Q: What does DFT (LDA) give for AlSb in F-43m (-3% biaxial strain in the (001) plane)?
A: The static dielectric constant is 12.9.
In the lab, unstrained AlSb (F-43m) shows a static permittivity of 11 (300 K).

Task: estimate the PBE+D3(BJ) result for ordered W₀.₅Mo₀.₅SSe in P6̄m2 (biaxially strained by +3% in the (0001) plane, cell otherwise fixed) (remark: without LO-TO splitting).
Answer: highest phonon wavenumber at q = 0 (without LO–TO splitting) 438 cm^-1

Task: estimate the DFT-PBEsol result for TlBiSeTe in R3m.
Answer: average volume per atom 31.2 Å3/atom

Q: What does HSE06@PBE give for rutile MgF2 in P42/mnm (started as rutile)?
A: The calculated band gap is 9.68 eV.
Experiment gives it a band gap of 12.4 eV (reflectance).

Q: What does rVV10 give for ZnSiN2 in P3m1 (+3% biaxial strain in the (11-20) plane)?
A: The calculated lowest direct band-gap energy E_dir is 0.310 eV.

Task: estimate the MEAM (force field) result for MnFeCo₂Ni₄ in C2/m (-3.6% [001] uniaxial strain).
Answer: total energy per atom referenced to zero strain 11.33 meV/atom and σ (uniaxial, tension positive) -9.477 GPa

Q: What does PET-OMat-S (machine-learned potential) give for ordered Cd₂Bi₃I₀.₅Cl₀.₅ in C2 (remark: without LO-TO splitting)?
A: The highest phonon wavenumber at q = 0 (without LO–TO splitting) is 171 cm^-1.

Task: estimate the DFT-PBE result for ordered Ag₃P₀.₅As₀.₅ in P6̄m2.
Answer: ΔH_f 0.13 eV atom⁻¹

Q: What does DFT-r2SCAN give for a sheet of W3S5Se (+0.75% uniaxial strain along a shortest lattice vector)?
A: The total energy per atom referenced to zero strain is 0.691 meV/atom and the uniaxial membrane stress (negative in compression) is 1.046 N/m.

Task: estimate the DFT-r2SCAN result for Ba₄InNbO₈ in C2/m (+2% equibiaxial strain in (100)).
Answer: total energy per atom referenced to zero strain 7.123 meV/atom and average in-plane normal stress (+ tensile, − compressive) 3.522 GPa

Q: What does DFT-PBEsol give for W₄CoNi in R3̄m (P = 6 GPa)?
A: The a-axis lattice constant is 4.196 Å, the unit-cell parameter c is 17.83 Å, the calculated density is 15.63 g cm⁻³, the mean nearest-neighbour distance is 2.363 Å, the shortest bond length from W to its first coordination sphere is 2.350 Å and the largest W–ligand distance in the first coordination shell is 2.991 Å.

Q: What does DFT-PBE give for a free-standing 2D crystal of CuAlI₄?
A: The lowest zone-center optical phonon frequency (negative if imaginary) is -35.00 cm^-1.

Task: estimate the CHGNet 0.3.0 (machine-learned potential) result for a sheet of NbSn3S8 (+0.5% biaxial strain in its plane).
Answer: total energy per atom referenced to zero strain 0.277 meV/atom and mean in-plane stress (σ_xx + σ_yy)/2 (negative in compression) 0.211 N/m

Q: What does DFT-PBEsol give for TaVC₂ in P6̄ (at the lattice parameters of TaNbC₂)?
A: The DOS within ~0.4 eV of E_F is 0.592 states/eV per atom.

Task: estimate the DFT-PBEsol result for Hf₂Fe₄SnC in P4/mmm.
Answer: ΔH_f 0.30 eV atom⁻¹

Q: What does DFT-PBE give for InGa₂B₂P₅ in I4̄m2?
A: The calculated lowest direct band-gap energy E_dir is 0.446 eV.

Q: What does DFT-PBE give for Tm3Nd9Fe2Bi4 in Pm (remark: 4f levels left out)?
A: The calculated k-mesh bandgap (can be wider than the actual bandgap, values under 0.1 eV given as 0) is 0.00 eV.

Q: What does DFT-PBE give for LaZnSbO in P4/nmm?
A: The calculated band gap is 0.00 eV.

Task: estimate the DFT-PBEsol result for TaVN₂ in Pmm2.
Answer: DOS within ~0.2 eV of E_F 0.099 states/eV per atom

Task: estimate the DFT-PBE result for Cd₂MgSe₃ in P3m1 (+4.5% [11̄00] uniaxial strain).
Answer: hole effective mass (harmonic mean over directions) 0.253 m₀ and σ (uniaxial, tension positive) 2.076 GPa

Q: What does DFT-PBEsol give for HfNbTi₂O₈ in Pm (+3.6% [100]/[010] shear strain)?
A: The max. atomic spin moment m_s is 0.204 μ_B.

Task: estimate the DFT-PBEsol result for ordered Hg₀.₅Zn₀.₅S in P3m1 (remark: doubtful: it includes the strain energy of another functional's geometry).
Answer: ΔH_f -0.48 eV atom⁻¹

Q: What does PET-OMat-S (machine-learned potential) give for ordered CuIn₀.₅Al₀.₅Se₂ in I4̄ (+1.5% [100] uniaxial strain)?
A: The total energy per atom referenced to zero strain is 0.683 meV/atom and the σ (uniaxial, tension positive) is 0.621 GPa.

Task: estimate the DFT-PBEsol result for ordered Ga₀.₂₅Sc₀.₅Al₀.₂₅N in P2/m.
Answer: calculated lowest direct band-gap energy E_dir 1.064 eV

Q: What does PET-OMat-S (machine-learned potential) give for SrAl₃Ga in Cccm?
A: The average volume per atom is 22.3 Å3/atom.

Task: estimate the DFT (LDA) result for GaAl₅P₃As₃ in P3m1 (-2% equibiaxial strain in (0001)).
Answer: hole effective mass (harmonic mean over directions) 0.300 m₀, total energy per atom referenced to zero strain 9.893 meV/atom and average in-plane normal stress (+ tensile, − compressive) -3.859 GPa

Task: estimate the rSCAN result for CaHoPd₂ in Fm3̄m (remark: not the ground state; doubtful).
Answer: total density of states (TDOS) at E_F 6.338 states/eV per atom

Task: estimate the GLLB-SC result for Zn₂SO in Cm (+1.5% [001]/[100] shear strain).
Answer: electron effective mass 0.21 m₀

Q: What does PET-MAD-S 1.6 (machine-learned potential) give for ordered HfSnSe₀.₅S₃.₅ in P1 (+1% equibiaxial strain in (001))?
A: The average volume per atom is 21.1 Å3/atom.

Task: estimate the DFT-HSE06 result for CdHgAsCl in P3m1.
Answer: calculated band gap 0.00 eV

Task: estimate the HSEsol result for ordered Sn₀.₅Ge₀.₅O in Pmn2₁.
Answer: calculated band gap 2.01 eV

Task: estimate the HSE06@PBE result for KLaSn₂O₆ in P4/mmm (+1.5% [001] uniaxial strain).
Answer: calculated band gap 3.05 eV